When 3R-copper gallium oxide (at 10 GPa) is calculated with DFT (PBEsol), the volume is 10.3 A^3/atom. When CuGaO2 (R-3m) at ambient pressure is measured, the volume is 11.32 Å³/atom (diffraction). We ran DFT (PBEsol) on Al2AsSb [P-4m2] and found that its volume is 26.0 A^3/atom. We ran PET-OMAD-S (machine-learned potential) on cubic Sn$_4$Te$_3$Se [Pm$\bar{3}$m, cubic] and found that its volume is 30.0 A^3/atom. When zincite (zinc oxide) (at 8 GPa) is calculated with DFT (PBEsol) (remark: without LO-TO splitting), the highest optical phonon frequency at Γ is 572 cm-1. In the lab, ZnO (P63mc) at ambient pressure shows a highest zone-centre phonon of 551.7 cm⁻¹ (single crystal, 10 K, inelastic neutron scattering). We ran PET-OMAD-S (machine-learned potential) on wurtzite cadmium selenide and found that its G$_{Hill}$ is 14.21 GPa, its aggregate Young's modulus Y (VRH) is 39.02 GPa, its elastic tensor component C$_{11}$ is 70.71 GPa, its elastic tensor component C$_{12}$ is 44.69 GPa, its elastic tensor component C$_{13}$ is 37.23 GPa and its elastic tensor component C$_{33}$ is 82.00 GPa. In the lab, CdSe (P63mc) shows a shear modulus of 15.3 GPa, a Young's modulus of 50 GPa, a C11 of 74.9 GPa (single crystal, 298 K), a C12 of 45.2 GPa (hexagonal, point group 6mm, single crystal), a C13 of 39.3 GPa (at room temperature, on a single crystal) and a C33 of 84.5 GPa (wurtzite). We ran DFT (PBEsol) on cubic hafnium dichloride [Fm$\bar{3}$m, cubic] and found that its softest optical mode frequency at q = 0 (negative if unstable) is 129.7 cm-1. When orthorhombic osmium diselenide [Pnnm, orthorhombic] is calculated with PET-OMat-S+D3(BJ) (machine-learned potential), the E$_{form}$ is -0.22 eV/atom. In experiments on OsSe2 (cubic, Pa-3), the formation enthalpy is -120.1 kJ/mol (298 K). When rhombohedral ZrHfN$_2$ [R$\bar{3}$m, rhombohedral] is calculated with DFT (PBEsol), the E$_{form}$ is -1.99 eV/atom.